Simulation summary

Formula; Space group; Case; Method; Remark; Result; experiment
In2AgNi2; -; slab model of the (0001) surface, around 10 Å in thickness, indices relative to the ordered structure's axes; LDA; -; vacuum work function 4.31 eV; -
Ni2Ti3Si3; Cmcm; point defect v_Ni^0, calculated in a cell of 48 atoms; vdW-DF2; -; average DOS within approximately ±0.4 eV of the Fermi level 0.690 states/eV per atom; -
IrP2; P2_1/c; -; HSE; -; "optical absorption threshold at 10 per micron 2.548 eV; R at 589 nm 36.17 %; 589 nm refractive index 4.017; absorption index k at 589 nm 0.038; 193 nm refractive index 2.564; absorption index k at 193 nm 2.578"; -
SnZrHfS2Te3Se; Cm; -; TM; doubtful: it includes the strain energy of another functional's geometry; ΔEf -0.89 eV atom⁻¹; -
Ni3Fr2Te4; Fmmm; -; GGA-PBEsol; -; Debye temperature (elastic) 125.3 K; -
Zn6Au4Sr; P-6m2; point defect v_Zn^0 (11-fold site), 33 atoms per supercell, pure elements as reference; r²SCAN; -; defect formation enthalpy ΔHf 0.78 eV; -
CoCr3Te8; C2/m; ultrathin sheet, 1L nanosheet; rVV10; -; ΔEf 0.03 eV atom⁻¹; -
Ti2FeSi2; C2/m; -; LDA; -; average DOS within approximately ±0.2 eV of the Fermi level 0.572 states/eV per atom; -
Zn4Co4ZrHf3; Cm; -; PET-OMat-S (machine-learned potential); -; ΔEf -0.38 eV atom⁻¹; -
Al3Cu; I4/mmm; point defect Cd_Al (site 1 of 2), 1 out of 24; HSE; -; substitution energy E_sub 0.46 eV; -
Mo2W2VNbTa2; Cmcm; -; r²SCAN; -; ΔEf -0.09 eV atom⁻¹; -
InBaP; Pnma; -; PET-OMat-S (machine-learned potential); -; compression modulus 38 GPa; -
tetradymite-type Sb2SeTe2; -; point defect Li_Sb, 1 out of 14; SCAN+rVV10; -; "calculated maximum bandgap in the neighbourhood of the Fermi energy 0.305 eV; calculated E_LUMO − E_HOMO 0.000 eV"; undoped Sb2SeTe2 (R-3m): band gap = 0.34 eV (296 K, optical transmission)
SnMg4Sb; P4/mmm; (101) face, thickness t = 15.7 Å; HSE; -; calculated electronic band gap 0.00 eV; -
Zn3ZrHfSc; I4/mmm; -; PET-MAD-S 1.6 (machine-learned potential); -; atomic volume 18.2 Å³/atom; -
NiAgK2Br6; R-3; -; SevenNet-0 (machine-learned potential); -; ΔEf -1.01 eV atom⁻¹; -
Sc8SiAs3Te4; R-3m; point defect As_Sc^0 (next to 3 As and 3 Te), 32 atoms per supercell, pure elements as reference; LDA; doubtful: it includes the strain energy of another functional's geometry; defect formation enthalpy ΔHf 3.42 eV; -
AlZr3N; Cmcm; -; r2SCAN+SOC; -; calculated electronic band gap 0.00 eV; -
InSc2S; R3m; (11-20) face, thickness t = 3.5 Å; vdW-DF3-opt2; -; surface formation energy 1.23 J/m²; -
MgSc3O; Pm-3m; neutral Mg-on-Sc antisite, 40-atom cell, from the pure elements; r²SCAN; -; defect formation enthalpy ΔHf 0.99 eV; -
AgCs3F4; Immm; (100) face, thickness t = 6.0 Å; HISS; doubtful: it includes the strain energy of another functional's geometry; surface formation energy 0.32 J/m²; -
Ti2Cl3I3; P-62m; point defect Br_I, 1 out of 9; HSE06+D3(BJ); -; "calculated maximum bandgap in the neighbourhood of the Fermi energy 1.668 eV; calculated E_LUMO − E_HOMO 1.668 eV"; -
Al4P3As; P3m1; (11-20) face, thickness t = 5.8 Å; LDA; -; electron affinity 4.67 eV; -
Ga4In4P3As5; Pm; point defect As_In^0 (site 4 of 4), calculated in a cell of 32 atoms; r²SCAN; -; "avg. 1NN radial relaxation around the defect (+ outward, − inward) -0.018 Å; largest host-atom relaxation distance 0.156 Å"; -